SCAN+rVV10 gives SnTe2 (R-3m) an average volume per atom of 31.2 Å3/atom. HSE06 predicts that V2Te3 (R-3) (remark: not the ground state; doubtful: the cell isn't fully relaxed) has an average volume per atom of 25.7 Å3/atom. rev-vdW-DF2 predicts that HfZr2Se3TeS2 (Cm) has an average volume per atom of 25.1 Å3/atom. PBEsol predicts that Ca4Au3Bi (R-3m) has an average volume per atom of 24.5 Å3/atom. SOGGA gives Hf3Si2 (P4/mbm) an average volume per atom of 17.4 Å3/atom. r2SCAN predicts that MgIn2ZnSn2 (Ibam) has an average volume per atom of 24.6 Å3/atom. r2SCAN gives In3SbTe2 (Immm) an average volume per atom of 29.4 Å3/atom. r2SCAN gives TiRu3Al2 (Cmmm) an average volume per atom of 13.6 Å3/atom. PBEsol predicts that Mg2Pd5Al (Pbam) has an average volume per atom of 14.7 Å3/atom. PBEsol gives Ca2MgS3 (Immm) an average volume per atom of 20.8 Å3/atom. r2SCAN gives Zn4SiGe3O12 (Cm) an average volume per atom of 13.0 Å3/atom. In the lab, Cd2Ta2O7 (Fd-3m) shows a volume of 12.71 Å³/atom (diffraction). PBEsol predicts that Cd2Ta2O7 (Fd-3m) has an average volume per atom of 12.8 Å3/atom. r2SCAN gives Ba2Ca7 (P-31m) an average volume per atom of 47.5 Å3/atom. PBEsol gives RbNaHgF6 (P312) an average volume per atom of 19.4 Å3/atom. PET-MAD-S 1.6 (machine-learned potential) gives Sc2Hf3ZrZn6 (I4mm) an average volume per atom of 18.0 Å3/atom. PET-MAD-S 1.6 (machine-learned potential) gives Au5Ga2Sn2 (P-1) an average volume per atom of 20.3 Å3/atom. r2SCAN gives Hg2SeTe (P-4m2) an average volume per atom of 32.4 Å3/atom. MACE-MPA-0 (machine-learned potential) predicts that NpS (Fm-3m) has an average volume per atom of 20.9 Å3/atom. HSE06 gives TaMoGe2Si2 (Amm2) an average volume per atom of 14.6 Å3/atom. vdW-DF predicts that Ir2Rh (P-3m1) has an average volume per atom of 14.9 Å3/atom. PET-OMat-S (machine-learned potential) predicts that Cs3Ag2Cl3I2 (I4/mmm) has an average volume per atom of 42.7 Å3/atom. PET-OMat-S (machine-learned potential) predicts that CaRhSb2 (P4/nmm) has an average volume per atom of 24.1 Å3/atom. r2SCAN predicts that Sc3NiCu2 (Cmmm) has an average volume per atom of 16.5 Å3/atom. r2SCAN predicts that Al3GaAs3Sb (Cm) has an average volume per atom of 24.4 Å3/atom.